Calculated properties

formula  symmetry  case  theory  remark  result  experimental value
As1 Cu1 Pb1 S3  Pmn2_1, orthorhombic  substitutional P impurity at the S site (PS) (site 3 of 4), site fraction 1/12  r²SCAN+rVV10  -  calculated widest gap near the Fermi level 1.070 eV; calculated gap between filled and empty levels 0.000 eV  undoped As1 Cu1 Pb1 S3 (Pmn21): band gap = 1.33 eV (295 K)
chalcopyrite-type CuPN2  -  substitutional Mo impurity at the P site (MoP), dopant: Mo, 25%  SOGGA11-X  -  calculated widest gap near the Fermi level 2.957 eV; calculated gap between filled and empty levels 2.957 eV; net spin moment of the cell 1 μB  -
Al3 Ga2 In3 P8  Pm, monoclinic  neutral P vacancy (VP) (site 4 of 8), 32-atom supercell  DFT (PBEsol)  doubtful  calculated widest gap near the Fermi level 0.283 eV  -
H2 S2 Se1 Th2  -  substitutional Ce impurity at the Th site (CeTh) in a sheet, dopant: Ce, 25%  DFT (PBEsol)  -  calculated widest gap near the Fermi level 1.169 eV; calculated gap between filled and empty levels 1.169 eV  -
Cd2 Pb5 Se2 Te5  Cm, monoclinic  -  WC  -  calculated widest gap near the Fermi level 0.235 eV; calculated gap between filled and empty levels 0.235 eV  -
S1 Te2 Zn3  P6_3mc, hexagonal  substitutional Se impurity at the S site (SeS), site fraction 1/8  HSE06 hybrid DFT  -  calculated widest gap near the Fermi level 1.357 eV; calculated gap between filled and empty levels 1.357 eV  -
SrAl2Te4  I422  -  HSE06 hybrid DFT  -  calculated widest gap near the Fermi level 2.205 eV; calculated gap between filled and empty levels 2.205 eV  -
Cd4 S3 Se1  P3m1, trigonal  -  r²SCAN+D3(BJ)  -  calculated widest gap near the Fermi level 1.237 eV; calculated gap between filled and empty levels 1.237 eV  -
magnesium heptaboride  C2/m, monoclinic  -  HSE06 hybrid DFT  -  calculated widest gap near the Fermi level 2.169 eV; calculated gap between filled and empty levels 2.169 eV  MgB7 (Imma): band gap = 1.9 eV (single crystal, UV-vis spectroscopy)
chalcopyrite zinc silicon arsenide  -  substitutional Ru impurity at the Si site (RuSi), site fraction 1/8  HSE06 hybrid DFT  -  calculated widest gap near the Fermi level 1.150 eV; calculated gap between filled and empty levels 1.150 eV  undoped ZnSiAs2 (I-42d): band gap = 1.74 eV (experimental pseudodirect gap quoted from Landolt-Börnstein)
RbMgCrF6  P312  substitutional K impurity at the Rb site, dopant: K, 16.7%  HSE06 hybrid DFT  -  calculated widest gap near the Fermi level 5.954 eV; calculated gap between filled and empty levels 5.954 eV; net spin moment of the cell 18 μB; largest spin moment on one atom 2.584 μB  -
rock-salt YN  Fm-3m  -  r2SCAN meta-GGA  -  calculated widest gap near the Fermi level 0.581 eV; calculated gap between filled and empty levels 0.581 eV  band gap = 1.5 eV
stannite CZGSe  I-42m, tetragonal  substitutional Mn impurity at the Zn site (MnZn), site fraction 1/4  HSE06 hybrid DFT  -  calculated widest gap near the Fermi level 0.839 eV; calculated gap between filled and empty levels 0.839 eV; net spin moment of the cell 5 μB; largest spin moment on one atom 4.454 μB  undoped Cu2ZnGeSe4 (tetragonal): band gap = 1.63 eV
In1 Sb1 Sn2 Te5  P2_1, monoclinic  -  BEEF-vdW  -  calculated widest gap near the Fermi level 0.770 eV; calculated gap between filled and empty levels 0.770 eV  -
Br1 P1 Zn2  P-4m2, tetragonal  neutral Br vacancy (VBr), 32-atom supercell  vdW-DF2  doubtful: a missing or small moment may come from starting with too little spin, or none  calculated widest gap near the Fermi level 1.011 eV; calculated gap between filled and empty levels 0.000 eV  -
In1 N6 Sc5  P2/m, monoclinic  -  DFT (PBEsol)  -  calculated widest gap near the Fermi level 0.428 eV; calculated gap between filled and empty levels 0.428 eV  -
Ca2 S4 Sn1  Pbam, orthorhombic  -  DD-PBE0  -  calculated widest gap near the Fermi level 1.859 eV; calculated gap between filled and empty levels 1.859 eV  Ca2 S4 Sn1 (orthorhombic): band gap = 2.32 eV
Mo5 Se8 Te2  -  neutral Te antisite on the Se site (TeSe) (site 4 of 8) in a sheet, 30-atom supercell  r2SCAN meta-GGA  -  calculated widest gap near the Fermi level 1.438 eV; calculated gap between filled and empty levels 1.438 eV  -
Al1 Bi1 Mg2 O6  R3, rhombohedral  neutral Mg vacancy (VMg) (site 2 of 2), 40-atom supercell  HISS  -  calculated widest gap near the Fermi level 1.656 eV; calculated gap between filled and empty levels 0.279 eV; net spin moment of the cell 2 μB; largest spin moment on one atom 0.525 μB  -
Ga3 In1 N4  P-4m2, tetragonal  -  HSEsol  -  calculated widest gap near the Fermi level 1.997 eV; calculated gap between filled and empty levels 1.997 eV  Ga3 In1 N4 (alloy, P63mc): band gap = 2.55 eV (film, 105 nm, 295 K, optical transmission)
zinc telluride  F-43m, cubic  substitutional S impurity at the Te site (STe), site fraction 1/16  MS0  -  calculated widest gap near the Fermi level 1.463 eV; calculated gap between filled and empty levels 1.463 eV  undoped ZnTe (cubic, F-43m): band gap = 2.25 eV (300 K)
wurtzite-derived magnesium germanium nitride  -  substitutional Ti impurity at the Ge site (TiGe), site fraction 1/8  HISS  -  calculated widest gap near the Fermi level 5.443 eV; calculated gap between filled and empty levels 5.443 eV  MgGeN2 (Pna21): band gap = 4.28 eV (film, optical transmittance)
YAgS2  P212121  Zr substituting for Y, 25% Zr  DFT-LDA  -  calculated widest gap near the Fermi level 0.850 eV; calculated gap between filled and empty levels 0.000 eV  -
tetragonal PdO  P42/mmc  P substituting for O, 1 in 16  HSE06 hybrid DFT  -  calculated widest gap near the Fermi level 0.727 eV; calculated gap between filled and empty levels 0.000 eV  undoped PdO (P42/mmc): band gap = 0.8 eV
Cd4 S1 Se3  Amm2, orthorhombic  -  optPBE-vdW  -  calculated widest gap near the Fermi level 0.569 eV; calculated gap between filled and empty levels 0.569 eV  -
As1 K1  P2_12_12_1, orthorhombic  neutral K vacancy (VK) (5-fold site), 32-atom supercell  TM  -  calculated widest gap near the Fermi level 0.831 eV; calculated gap between filled and empty levels 0.000 eV  -
Hf1 S8 Ti1 Zr2  P3m1, trigonal  substitutional In impurity at the Ti site (InTi), site fraction 1/4  r²SCAN+D3(BJ)-ATM  -  calculated widest gap near the Fermi level 0.684 eV; calculated gap between filled and empty levels 0.000 eV  -
Bi2 Cl1 In1 Se4  C2/m, monoclinic  -  DD-RSH-CAM  doubtful: the k-points may have missed a band edge, or a crossing of bands  calculated widest gap near the Fermi level 1.802 eV; calculated gap between filled and empty levels 1.802 eV  -
Bi2 O1 S2  P4/nmm, tetragonal  -  GLLB-SC  -  calculated widest gap near the Fermi level 1.703 eV; calculated gap between filled and empty levels 1.703 eV  optical gap = 0.99 eV (from a Tauc plot that assumes a direct transition, at an unstated temperature, by diffuse reflectance, on a powder)
wolframite-type magnesium molybdate  -  substitutional Ta impurity at the Mo site (TaMo), site fraction 1/4  DFT (PBEsol)  -  calculated widest gap near the Fermi level 2.597 eV; calculated gap between filled and empty levels 0.000 eV  undoped MgMoO4 (C2/m): band gap = 4.97 eV (single crystal, optical absorption edge)
Al3 As3 Ga1 Sb1  Pmm2, orthorhombic  -  HSE12s  -  calculated widest gap near the Fermi level 1.533 eV; calculated gap between filled and empty levels 1.533 eV  -
Al1 As2 Na3  Ibam, orthorhombic  neutral Al vacancy (VAl), 48-atom supercell  DFT (PBEsol)  doubtful: the moment doesn't fit the electron count, so bands are partly filled on this k-mesh  calculated widest gap near the Fermi level 0.579 eV; calculated gap between filled and empty levels 0.000 eV  -